PdPt3GeSi3 (space group Pm) was studied in r²SCAN (remark: doubtful: it includes the strain energy of another functional's geometry), where its ΔE_f equals -0.60 eV atom⁻¹.

Within LDA, TaWMo2Se8 (space group P-6m2) is found to have a density of states within about 0.4 eV of the Fermi energy of 0.204 states/eV per atom.

Ta2WMo2 (space group Fmmm) was studied in EAM (force field), where its softest optical mode frequency at q = 0 (negative if unstable) equals 66.16 cm⁻¹.

Mn3Co2IrGe6 (space group Cmmm) was studied in LDA, where its net spin moment equals 0.39 Bohr magnetons per atom.

Within GGA-PBE, a (110)-oriented surface of Li2RhGa (space group F-43m) (8.4 Å film) is found to have a density of states within about 0.2 eV of the Fermi energy of 0.430 states/eV per atom.

Within GGA-PBE, ScTaCo2 (space group P4/mmm) is found to have a cell parameter a of 3.082 Å and a lattice constant c of 6.355 Å.

Within GGA-PBEsol, TiTaC (space group Imma) is found to have a cell parameter a of 6.164 Å, a b of 6.197 Å and a lattice constant c of 8.283 Å.

Within PBE0@PBE, a sheet of γ-InSe (space group R3m) (2 layers) is found to have an E_vac − E_CBM of 4.10 eV. Experiment gives InSe (layered, R3m) an electron affinity of 4.45 eV (few layers).

I-copper tungsten sulfide was studied in PBE+D3(BJ), where its directionally averaged hole effective mass (harmonic mean) equals 0.938 m_0.

Within GGA-PBEsol, a Bi atom occupying a Zn lattice site in MgZn2Te3 (space group Imm2) (1 in 10) is found to have a cell parameter a of 4.410 Å, a b of 13.29 Å, a lattice constant c of 6.255 Å, an average distance from the dopant site to its 4 nearest neighbors of 3.094 Å and a volume change per atom of 3.043 %.

Within GGA-PBE, Sc2Ge2S5 (space group P-3m1) (remark: doubtful: it includes the strain energy of another functional's geometry) is found to have a ΔE_f of -1.18 eV atom⁻¹.

Within GGA-PBE, a neutral Sb monovacancy in In2GaAs2Sb (space group P-3m1) (under -0.8% of biaxial strain in the (0001) plane (on the ordered crystal's own axes), 24-atom cell) is found to have an average nearest-neighbor outward relaxation at the defect site of 0.073 Å and a maximum host-atom displacement of 0.086 Å.

A (110)-oriented surface of RuCoPtNi (space group P4mm) (7.4 Å film) was studied in r²SCAN, where its density of states within about 0.2 eV of the Fermi energy equals 1.141 states/eV per atom, its electron spin polarization in an energy window around E_F equals -4.87 % and its maximum atom-resolved spin moment equals 2.071 μB.

Sn2CGe (space group R3m) was studied in GGA-PBEsol, where its density of states within about 0.4 eV of the Fermi energy equals 0.207 states/eV per atom.

CdSnSb2 (space group R3m) was studied in GGA-PBE, where its cell parameter a equals 4.703 Å and its lattice constant c equals 22.76 Å.

Within GGA-PBE, Nb substituting for Ti in ZrTiO4 (space group I-4m2) (1 in 5) (remark: doubtful) is found to have a total spin magnetic moment of the cell of 0.111 μB and a maximum atom-resolved spin moment of 0.022 μB.

Within GGA-PBE, P substituting for C (next to 3 Si and 1 Ta) in TaSiC2 (space group P3m1) (25% P) is found to have a density of states within about 0.4 eV of the Fermi energy of 0.257 states/eV per atom.

A two-dimensional crystal of SnPtS2Se2 (space group Pm) (3 layers) was studied in GGA-PBEsol (remark: doubtful), where its E_vac − E_VBM equals 5.87 eV.

Within GGA-PBE, a two-dimensional crystal of 3R-molybdenum disulfide (2 layers) is found to have a theoretical band gap of 1.20 eV.

Within GGA-PBEsol, a (110)-oriented surface of ScTaRuFe (space group P4mm) (6.6 Å film) is found to have a nearest-neighbor distance averaged over all atoms of 2.578 Å, a film thickness (nucleus to nucleus) of 4.800 Å and a shortest interatomic contact of 2.469 Å.

Within MACE-MPA-0 (machine-learned potential), a neutral Mg monovacancy (4-fold site) in Mg2PCl (space group P3m1) (36-atom cell, from the pure elements) is found to have a formation energy E_f of 1.78 eV.

A S atom occupying a Se lattice site (next to 2 Hg and 2 Zn) in ordered Mg0.25Zn0.5Hg0.25Se (space group Pmm2) (1 in 16) was studied in PBE+D3(BJ), where its theoretical largest energy gap near the Fermi level equals 0.673 eV and its theoretical HOMO-LUMO energy gap ΔE_HL equals 0.673 eV.

Within LDA, a (001) thin film of Ta3Ge2Si4 (about 13 Å thick ({0001} on the underlying hexagonal axes), with Sn for the outermost Si) is found to have a vacuum work function of 4.43 eV.

Within r²SCAN, LaSc (space group Pmma) is found to have a density of states within about 0.4 eV of the Fermi energy of 1.216 states/eV per atom and a highest Γ-point phonon frequency of the simulation cell of 171.5 cm⁻¹.